{"formula": "CsZnAs", "sg": "P63/mmc", "xc": "GAM", "remark": "without LO-TO splitting", "highest Γ-point phonon frequency [cm-1]": 176}
{"formula": "Ba2Br2CaClSb", "sg": "P4/mmm", "xc": "HISS", "remark": "without LO-TO splitting", "highest Γ-point phonon frequency [cm-1]": 160}
{"formula": "ScAl2Si", "sg": "Cmcm", "xc": "PBEsol", "remark": "without LO-TO splitting", "highest Γ-point phonon frequency [cm-1]": 364}
{"formula": "intermetallic WMo2Mn", "sg": "F-43m", "xc": "HSE06", "remark": "without LO-TO splitting", "highest Γ-point phonon frequency [cm-1]": 274}
{"formula": "MgNbSb", "sg": "P4/nmm", "xc": "HSE06", "remark": "without LO-TO splitting", "highest Γ-point phonon frequency [cm-1]": 267}
{"formula": "I2NaO6Rb", "sg": "Pm", "xc": "PBEsol", "remark": "without LO-TO splitting", "highest Γ-point phonon frequency [cm-1]": 768}
{"formula": "indium gallium thallium phosphide In3Ga2Tl2P7", "sg": "R3m", "xc": "GFN1-xTB (tight binding)", "remark": "without LO-TO splitting", "highest Γ-point phonon frequency [cm-1]": 350}
{"formula": "BaNbO6ScSr", "sg": "Cm", "xc": "r2SCAN", "remark": "without LO-TO splitting", "highest Γ-point phonon frequency [cm-1]": 810}
{"formula": "beryllium zinc telluride BeZn2Te3", "sg": "P3m1", "case": "at 1.5 gigapascals", "xc": "HSEsol", "remark": "without LO-TO splitting", "highest Γ-point phonon frequency [cm-1]": 493}
{"formula": "FeSi-type GeRu", "case": "uniaxially strained by -1% along [111]", "xc": "PBEsol", "remark": "without LO-TO splitting", "highest Γ-point phonon frequency [cm-1]": 308}
{"formula": "Ge8SiSn3", "sg": "P3m1", "xc": "GFN1-xTB (tight binding)", "remark": "without LO-TO splitting", "highest Γ-point phonon frequency [cm-1]": 320}
{"formula": "HgCdSeTe", "sg": "I212121", "xc": "r2SCAN", "remark": "without LO-TO splitting", "highest Γ-point phonon frequency [cm-1]": 175}
{"formula": "wurtzite GaN", "sg": "P63mc", "case": "sheared by +6.75% between the [1-100] and [11-20] axes", "xc": "GFN1-xTB (tight binding)", "remark": "without LO-TO splitting", "highest Γ-point phonon frequency [cm-1]": 462, "measured": "unstrained GaN (P63mc): highest zone-centre phonon 692 cm⁻¹ (300 K, inelastic x-ray scattering)"}
{"formula": "AlIn3NP3", "sg": "Cm", "case": "sheared by +3.6% between the [001] and [010] axes", "xc": "GFN1-xTB (tight binding)", "remark": "without LO-TO splitting", "highest Γ-point phonon frequency [cm-1]": 394}
{"formula": "B19 TiAu", "sg": "Pmma", "xc": "HSE06", "remark": "without LO-TO splitting", "highest Γ-point phonon frequency [cm-1]": 227}
{"formula": "intermetallic MgZrIrCo", "sg": "F-43m", "xc": "PBEsol", "remark": "without LO-TO splitting", "highest Γ-point phonon frequency [cm-1]": 315}
{"formula": "half-Heusler GeHfPt", "xc": "PET-OMAD-S (machine-learned potential)", "remark": "without LO-TO splitting", "highest Γ-point phonon frequency [cm-1]": 181}
{"formula": "strontium lutetium iron oxide Sr2LuFeO6", "sg": "Fm-3m", "xc": "PBEsol", "remark": "not the ground state; without LO-TO splitting", "highest Γ-point phonon frequency [cm-1]": 775}
{"formula": "In2Ga4PAs5", "sg": "Pmm2", "case": "-2.4% uniaxial strain along [001]", "xc": "SevenNet-l3i5+D3(BJ) (machine-learned potential)", "remark": "without LO-TO splitting", "highest Γ-point phonon frequency [cm-1]": 350}
{"formula": "intermetallic W4Nb3", "sg": "R-3m", "xc": "PET-OMAD-S (machine-learned potential)", "remark": "without LO-TO splitting", "highest Γ-point phonon frequency [cm-1]": 228}
{"formula": "lithium calcium nitride LiCaN", "sg": "P42/mmc", "xc": "PBEsol", "remark": "without LO-TO splitting", "highest Γ-point phonon frequency [cm-1]": 756}
{"formula": "titanium iridium cobalt germanide TiIrCoGe", "sg": "I-4m2", "case": "ε = +2% along [001], all other strain components zero", "xc": "PET-OMat-S (machine-learned potential)", "remark": "without LO-TO splitting", "highest Γ-point phonon frequency [cm-1]": 270}
{"formula": "ordered InP0.75As0.25", "sg": "P3m1", "case": "uniaxially strained by +2.4% along [0001]", "xc": "PET-MAD-S 1.6 (machine-learned potential)", "remark": "without LO-TO splitting", "highest Γ-point phonon frequency [cm-1]": 322}
{"formula": "potassium magnesium phosphide KMg4P3", "sg": "P4/mmm", "xc": "PBEsol", "remark": "without LO-TO splitting", "highest Γ-point phonon frequency [cm-1]": 358}
{"formula": "LiSi2P3", "sg": "Imm2", "xc": "r2SCAN", "remark": "without LO-TO splitting", "highest Γ-point phonon frequency [cm-1]": 526}
{"formula": "C5NbSi4", "sg": "I-4m2", "xc": "PBEsol", "remark": "without LO-TO splitting", "highest Γ-point phonon frequency [cm-1]": 851}
{"formula": "iridium ruthenium germanide IrRuGe4", "sg": "P4/mmm", "xc": "PBEsol", "remark": "without LO-TO splitting", "highest Γ-point phonon frequency [cm-1]": 198}
{"formula": "Al2As3BiIn2", "sg": "R3m", "xc": "PBEsol", "remark": "without LO-TO splitting", "highest Γ-point phonon frequency [cm-1]": 336}
{"formula": "intermetallic Mg2Ti3Ag", "sg": "P4/mmm", "xc": "PBEsol", "remark": "doubtful: it relaxed to a cell whose proportions differ from the given one's by over 8%; without LO-TO splitting", "highest Γ-point phonon frequency [cm-1]": 295}
{"formula": "barium tin nitride BaSnN2", "sg": "I-42d", "xc": "HSE06", "remark": "without LO-TO splitting", "highest Γ-point phonon frequency [cm-1]": 702}
{"formula": "Ti4CoAg", "sg": "P4/mmm", "xc": "HSE06", "remark": "doubtful: the run may have ended in a false, metastable or unconverged electronic or spin state; without LO-TO splitting", "highest Γ-point phonon frequency [cm-1]": 310}
{"formula": "LuOPZn", "sg": "R-3m", "case": "uniaxially strained by -0.8% along [1-100]", "xc": "r2SCAN", "remark": "without LO-TO splitting", "highest Γ-point phonon frequency [cm-1]": 490}